Calculated properties

| formula | symmetry | system | lab value | method | remark | result |
|---|---|---|---|---|---|---|
| Ba3MoO6 | C2/m | barium-site lead (Pb_Ba) (6-fold site), 1 in 12 | - | r2SCAN+rVV10 | - | substitution energy E_sub 3.59 eV |
| ScIn4AlN6 | P3m1 | indium-site cadmium (Cd_In) (site 4 of 4), 1 in 16 | - | DFT-PBEsol | doubtful | calculated largest spacing between adjacent energy levels near the Fermi level 0.523 eV |
| LaRhNiSnSb | P4/nmm | (100) surface, 4.4 Å film | - | DFT-r2SCAN | - | DOS within ~0.2 eV of EF 0.603 states/eV per atom |
| B-divanadium pentoxide | C2/c | - | V2O5 (layered bulk V2O5, Pmmn): optical gap = 2.35 eV (optical measurement from earlier literature) | DFT-HSE06 | - | calculated largest spacing between adjacent energy levels near the Fermi level 2.633 eV; calculated occupied-unoccupied gap 2.633 eV |
| HfNi4P2 | P42/mnm | neutral antisite phosphorus on the nickel sublattice (P_Ni), 28-atom cell, from the pure elements | - | TM | doubtful: it includes the strain energy of another functional's geometry | defect formation enthalpy ΔHf 1.41 eV |
| SrCa3Pd4P4 | Pmm2 | - | - | DFT-PBEsol | doubtful: the cell's symmetry or starting geometry may have kept it from a lower structure | VRH shear modulus G 34.57 GPa; modulus of elasticity (Hill average) 91.47 GPa |
| TaPt4 | I4/m | - | - | EAM (force field) | - | stiffness matrix element C44 54.84 GPa; max. Γ phonon freq. (computed cell) 143.9 cm⁻¹; polycrystalline Poisson's ratio ν (Hill average) 0.437; longitudinal acoustic velocity (polycrystalline average) 3.444 km/s; isotropic aggregate VS 1.149 km/s; ΘD (elastic) 155.5 K |
| MoRh4 | I4/m | (110) surface, 12.8 Å film | - | HSE12 | doubtful: it includes the strain energy of another functional's geometry | surface formation energy 2.64 J/m^2 |
| Pt2CuAl | P4/mmm | aluminum-site iron (Fe_Al), 1 in 8 | - | r2SCAN+rVV10 | - | DOS within ~0.4 eV of EF 0.253 states/eV per atom; spin polarisation of the electronic states near the Fermi level -16.60 %; cell spin magnetic moment 4.412 μB; highest spin moment of any atom 3.549 μB |
| cerium disulfide (100) | P4/nmm | 12.0 Å film | - | DFT-PBEsol | - | CBM depth below vacuum 6.16 eV |
| La3CoGa3Ge2 (10-10) | P-62m | 12.4 Å film | - | DFT-PBEsol | - | surface formation energy 0.97 J/m^2 |
| Cs2AgNbS4 | P-1 | silver-site cadmium (Cd_Ag), 1 in 4 | - | r2SCAN+rVV10 | - | cell spin magnetic moment 1 μB; highest spin moment of any atom 0.528 μB |
| Mg4Ag2Cu | R-3m | magnesium-site tin (Sn_Mg) (11-fold site), 1 in 16 | - | r2SCAN+rVV10 | - | DOS within ~0.4 eV of EF 0.306 states/eV per atom |
| NaZr2VF11 | C2/m | Cl substituting for F (site 4 of 5), 1 in 22 | - | DFT-r2SCAN | - | calculated largest spacing between adjacent energy levels near the Fermi level 3.707 eV; calculated occupied-unoccupied gap 1.406 eV |
| Ta2Nb3C2N3 | P3m1 | carbon-site phosphorus (P_C) (next to 6 Ta), 1 in 8 | - | DFT-r2SCAN | - | substitution energy E_sub 0.67 eV |
| FeCoPtNi | R3m | (11-20) surface, 7.8 Å film | - | vdW-DF-C09 | - | DOS within ~0.2 eV of EF 1.239 states/eV per atom; spin polarisation of the electronic states near the Fermi level -66.91 %; highest spin moment of any atom 3.032 μB |
| CaZn2Sb2 | Amm2 | - | - | r2SCAN+SOC | - | DOS within ~0.4 eV of EF 0.095 states/eV per atom |
| Ca3VN3 | Cmcm | - | volume = 16.04 Å³/atom (diffraction) | MACE-MPA-0 (machine-learned potential) | - | atomic volume 16.0 Å³ per atom |
| orthorhombic GdVO3 | - | - | - | DFT-PBEsol | not the ground state | longitudinal acoustic velocity (polycrystalline average) 6.247 km/s; isotropic aggregate VS 3.152 km/s; ΘD (elastic) 471.1 K |
| MgAg2SnSe4 | I-42m | - | - | SevenNet-l3i5 (machine-learned potential) | - | bulk modulus K 44 GPa |
| CaMgPd | - | (100)-cut slab, about 14 Å thick, with Cd for the outermost Mg | - | SG4 | - | DOS within ~0.2 eV of EF 0.410 states/eV per atom |
| CaNiIn2 | Cmcm | - | - | MACE-MPA-0 (machine-learned potential) | - | atomic volume 21.9 Å³ per atom |
| FeCo3Pt4 | I4/mmm | neutral antisite platinum on the iron sublattice (Pt_Fe), 32-atom cell, from the pure elements | - | DFT-r2SCAN | - | defect formation enthalpy ΔHf 0.87 eV |
| YScN2 | R3m | neutral nitrogen self-interstitial (N_i), 48-atom cell | - | r2SCAN+D3(BJ) | doubtful: the result may have an error that comes from the set-up or the analysis | highest spin moment of any atom 0.163 μB |